First-principles data

Q: What does r2SCAN meta-GGA give for Mg2Ni2Nb2O9 [P-3c1]?
A: The net magnetization is 0.00 Bohr magnetons per atom.

Q: What does PBEsol+D3(BJ) give for 6H-GeC [P63mc] (started as P63mc)?
A: The formation energy is 0.34 eV per atom.

Task: estimate the DFT (PBEsol) result for Ba2FeNbO6 [P4/mmm, tetragonal] (relaxed from P4/mmm) (remark: not the ground state).
Answer: net magnetization 0.38 Bohr magnetons per atom

Task: estimate the DFT (PBE) result for KCo4Ge2 [I4/mcm, tetragonal].
Answer: cell parameter a 7.753 angstrom and lattice constant c 7.176 angstrom

Task: estimate the DFT-LDA result for GeSb2Se4 [R-3m] (remark: doubtful).
Answer: D(E) averaged from about 0.2 eV below to about 0.2 eV above EF 0.286 states/eV per atom

Q: What does DFT (PBE) give for TiSiO4 [Cmmm, orthorhombic]?
A: The longest O–X distance (X = first-shell neighbor) is 2.020 angstrom.

Experiment gives unstrained NaH (rock salt, Fm-3m) a density of 1.36 g/cm³ (X-ray density).
Q: What does DFT (PBE) give for rock-salt NaH (-1% equibiaxial strain in (001))?
A: The mass density is 1.428 g/cm^3, the avg. NN distance rNN is 2.395 angstrom, the minimum first-shell distance around Na is 2.395 angstrom, the longest Na–X distance (X = first-shell neighbor) is 2.433 angstrom and the strain perpendicular to the (001) plane is 0.594 %.

When ZnV2O6 (C2/m) is measured, the smallest direct gap is 2.6 eV (powder, diffuse reflectance).
Task: estimate the DFT (PBE) result for brannerite-type ZnV2O6 [C2/m, monoclinic].
Answer: calculated minimum vertical band gap 2.236 eV

Q: What does DFT (PBEsol) give for ordered In0.5Ga0.5Se0.25Te0.75 [Pmm2, orthorhombic] (+4.5% shear deformation between [001] and [100])?
A: The D(E) averaged from about 0.2 eV below to about 0.2 eV above EF is 0.408 states/eV per atom, the strain energy Es is 5.462 meV/atom and the shear stress τ is 1.419 GPa.

Q: What does DFT (PBEsol) give for ordered TaAs0.5P0.5 [P-6m2, hexagonal] (+3% [11-20] uniaxial strain) (remark: without LO-TO splitting)?
A: The highest Γ-point phonon frequency is 375 cm-1.

Q: What does DFT (PBEsol) give for ordered GeS0.5Se0.5 [P4/mmm, tetragonal]?
A: The shear modulus (VRH average) is 50.24 GPa, the Hill-averaged Young's modulus is 121.3 GPa, the elastic stiffness c11 is 134.2 GPa, the elastic stiffness c12 is 67.16 GPa, the elastic stiffness c13 is 7.01 GPa and the elastic stiffness c33 is 191.5 GPa.

As measured, Ga2O3 (R-3c) has a band gap of 5.1 eV (α, corundum).
Q: What does GW (G₀W₀@PBE) give for corundum-type Ga2O3?
A: The calculated bandgap energy is 4.53 eV.

Task: estimate the DFT (PBE) result for ordered GaP0.4As0.6 [R3m, rhombohedral] (-3% equibiaxial strain in (0001)).
Answer: V/N 21.7 Å3/atom

Q: What does LAK give for In2SeS [P-3m1]?
A: The CBM effective mass is 0.16 m₀.

In experiments on CaCd2Sb2 (P-3m1), the volume is 28.44 Å³/atom (diffraction).
Task: estimate the PET-MAD-S 1.6 (machine-learned potential) result for CaCd2Sb2 [P-3m1].
Answer: V/N 28.9 Å3/atom

Q: What does PBE+D3(BJ) give for ordered GaSe0.75S0.25 [P3m1, trigonal] (-3.6% equibiaxial strain in (0001))?
A: The V/N is 22.5 Å3/atom.

Task: estimate the PET-OMat-S (machine-learned potential) result for SnGe3Te4 [R-3m] (+1.6% biaxial strain in the (10-10) plane).
Answer: V/N 29.0 Å3/atom

Task: estimate the DFT (PBEsol) result for AuCu3Sn4 [C2/m].
Answer: V/N 19.4 Å3/atom

Task: estimate the DFT (PBE) result for CsAu3O2 [P-3m1, trigonal] (remark: doubtful).
Answer: calculated bandgap energy 1.92 eV

Q: What does PBE+D3(BJ) give for MgI2 [R-3m, rhombohedral]?
A: The lowest Γ-point phonon frequency excluding acoustic modes (imaginary reported as negative) is 64.88 cm-1.

Q: What does DFT (PBE) give for TiCoIrAl [Pmmm, orthorhombic]?
A: The longest Al–X distance (X = first-shell neighbor) is 2.868 angstrom.

Q: What does rSCAN give for Sb2AlAs3 [P3m1] (on the lattice of In2AlAs3)?
A: The D(E) averaged from about 0.2 eV below to about 0.2 eV above EF is 0.397 states/eV per atom.

Q: What does DFT (PBE) give for ordered Hg0.25Zn0.75S0.75Se0.25 [P3m1, trigonal]?
A: The directional harmonic mean hole mass ⟨1/mh*⟩⁻¹ is 0.303 m₀, the shear modulus (VRH average) is 25.40 GPa, the Hill-averaged Young's modulus is 66.73 GPa, the elastic stiffness c11 is 92.17 GPa and the elastic stiffness c12 is 44.15 GPa.

Task: estimate the PET-OMat-S (machine-learned potential) result for AlB2-type HfB2 (-3% [0001] uniaxial strain).
Answer: strain energy Es 11.13 meV/atom and stress along the uniaxial loading direction (positive for tension) -12.04 GPa